DFT results

Crystal	Space group	Case	Method	Remark	Result	experiment
wurtzite cadmium sulfide	-	In-for-Cd substitution (In<sub>Cd</sub>), 1/18 substitution	PBEsol+D3(BJ)	doubtful: it includes the strain energy of another functional's geometry	substitutional energy 0.83 eV	-
Ti<sub>2</sub>HfCN<sub>2</sub>	P3m1	neutral C self-interstitial (C<sub>i</sub>), vs. pure elements, 24 atoms/cell	DFT (PBE)	-	formation energy E<sub>f</sub> 5.23 eV	-
theta-Al<sub>2</sub>Cu	-	(101)-oriented surface, 9.5 Å thick	PBE+D4	doubtful: it includes the strain energy of another functional's geometry	surface energy 1.58 J/m²	-
ε-FeSi-type nickel monosilicide	-	(001)-oriented surface, 13.4 Å thick	r²SCAN+rVV10	-	N(E) within ~0.2 eV of E<sub>F</sub> 0.314 states/eV per atom	-
AuAg	Pmmn	(010) surface, 12.1 Å film	PBE+D3(BJ)	-	WF 4.65 eV	-
CuPd5P2As2	Fmm2	-	DFT-LDA	doubtful: it includes the strain energy of another functional's geometry	heat of formation -0.18 eV per atom	-
B2 CoFe	-	Ru-for-Co substitution (Ru<sub>Co</sub>), x_Ru = 25%	DFT (PBE)	-	lattice parameter a 2.887 Å; mean distance between the dopant and its 8 nearest neighbours 2.501 Å; ΔV<sub>atom</sub>/V<sub>atom</sub> 4.887 %	-
CrMoN2	P3m1	-	SevenNet-0 (machine-learned potential)	-	bulk modulus 311 GPa	-
Bi<sub>3</sub>SbTe<sub>6</sub>	Cm	atomically thin sheet, layer count 2	DFT-LDA	-	valence band maximum below the vacuum level 5.12 eV	-
SrAg4Sb2	R-3m	Cd substituting for Ag (14-fold site), 25% Cd	r2SCAN meta-GGA	-	lattice parameter a 4.710 Å; length of lattice vector c 26.26 Å; mean distance between the dopant and its 14 nearest neighbours 3.179 Å; ΔV<sub>atom</sub>/V<sub>atom</sub> 1.868 %	-
GeSi<sub>2</sub>N<sub>4</sub>	P2<sub>1</sub>/m	O-for-N substitution (O<sub>N</sub>) (site 3 of 4), 1/16 substitution	SevenNet-l3i5 (machine-learned potential)	-	substitutional energy -1.18 eV	-
Ca<sub>2</sub>TiSnO<sub>6</sub>	R3	-	DFT (PBEsol)	-	average electron effective mass 1.02 m_0	-
PdNiGe<sub>2</sub>	Pmn2<sub>1</sub>	-	DFT (PBE)	-	lattice parameter a 3.567 Å; b-axis lattice constant 5.621 Å; length of lattice vector c 6.087 Å; density ρ 8.448 g cm⁻³; nearest-neighbor distance averaged over all atoms 2.440 Å; minimum interatomic distance 2.430 Å	-
Lu<sub>2</sub>ScTaO<sub>7</sub>	Ama2	-	r2SCAN meta-GGA	-	average electron effective mass 1.24 m_0	-
2H-silicon carbide	P6<sub>3</sub>mc	(10-10)-oriented surface, d<sub>slab</sub> = 8.0 Å, hydrogen termination	r²SCAN+D4	-	valence band maximum below the vacuum level 5.16 eV	-
ordered Si<sub>0.5</sub>Ge<sub>0.5</sub>	Pm	neutral vacant Si site (Va<sub>Si</sub>) (site 2 of 4), 32-site supercell	WC	-	calculated occupied-unoccupied gap 0.000 eV	-
cesium chromium trichloride (CsCrCl<sub>3</sub>)	C2/m	-	r2SCAN meta-GGA	not the ground state	mean atomic volume 28.5 Å3/atom	CsCrCl3 (P63mc): volume 28.38 Å³/atom (diffraction)
rock-salt MgSe	Fm-3m	(001) surface, 8.2 Å film	HSE06@PBE	-	calculated E<sub>g</sub> 2.75 eV	bulk MgSe (zinc blende, F-43m): band gap 4.05 eV (300 K)
BaCd<sub>2</sub>Sb<sub>2</sub>	-	(10-11) slab, film thickness ~7 Å, plane indexed on the ordered lattice, Ca replacing the outermost Ba atoms	DFT (PBEsol)	-	valence band maximum below the vacuum level 4.46 eV	-
potassium tetrafluorogallate (KGaF<sub>4</sub>)	I-4m2	(100)-oriented surface, 14.9 Å thick	DFT (PBEsol)	-	calculated minimum direct energy gap 4.692 eV	-
ordered Sc<sub>2</sub>S<sub>1.5</sub>Se<sub>1.5</sub>	-	neutral vacant S site (Va<sub>S</sub>) (3-fold site) in a sheet, 20-site supercell	WC	doubtful	net spin magnetic moment per cell 0.225 μB; largest atomic spin magnetic moment 0.106 μB	-
NbMoB<sub>4</sub>	P6/mmm	neutral vacant Nb site (Va<sub>Nb</sub>), vs. pure elements, 24 atoms/cell	DFT (PBEsol)	-	formation energy E<sub>f</sub> 2.24 eV	-
orthorhombic perovskite sodium magnesium fluoride	-	-	HSE06@PBE	-	calculated E<sub>g</sub> 9.33 eV	-
Zn<sub>4</sub>SnSiO<sub>8</sub>	I-4	Li-for-Zn substitution (Li<sub>Zn</sub>), 1/8 substitution	DFT (PBE)	-	net spin magnetic moment per cell 1 μB; largest atomic spin magnetic moment 0.124 μB	-
SiGeO4	C2221	-	DFT (PBEsol)	-	Voigt–Reuss–Hill shear modulus 30.14 GPa; VRH-averaged elastic modulus E 57.33 GPa; energy of mixing ΔE<sub>mix</sub> (reference states: SiO<sub>2</sub> and GeO<sub>2</sub>, both in space group P41212) 13.33 meV/atom	-
corundum-type indium sulfide	-	(0001)-oriented surface, 5.8 Å thick	PW91	-	calculated E<sub>g</sub> 1.50 eV	bulk In2S3 (I41/amd): band gap 2.12 eV (powder, optical characterisation)
bismuth selenoiodide (BiSeI)	Pnma	(010)-oriented surface, 6.3 Å thick	RPBE	-	valence band maximum below the vacuum level 5.28 eV	BiSeI (Pnma): ionisation energy 6.3 eV (approximate, BiOI contamination on sample surface)
Zr<sub>2</sub>TiN<sub>3</sub>	P-3m1	(10-10)-oriented surface, 10.9 Å thick	DFT (PBEsol)	-	N(E) within ~0.2 eV of E<sub>F</sub> 0.412 states/eV per atom	-
rutile (titanium dioxide)	-	(110)-oriented surface, 9.7 Å thick	DFT-LDA	-	nearest-neighbor distance averaged over all atoms 1.871 Å; distance between the top and bottom atomic planes of the slab 8.861 Å; minimum interatomic distance 1.816 Å	-
rock salt titanium nitride	-	(001)-oriented surface, 6.3 Å thick	DFT (PBEsol)	-	N(E) within ~0.2 eV of E<sub>F</sub> 0.386 states/eV per atom	-
Ge<sub>2</sub>NI	Pmn2<sub>1</sub>	-	GLLB-SC	-	directionally averaged hole effective mass (harmonic mean) 0.471 m_0	-
Pb3S2Se	P-3m1	-	PET-MAD-S 1.6 (machine-learned potential)	-	lowest zone-center optical phonon frequency (negative if imaginary) 40.14 cm⁻¹	-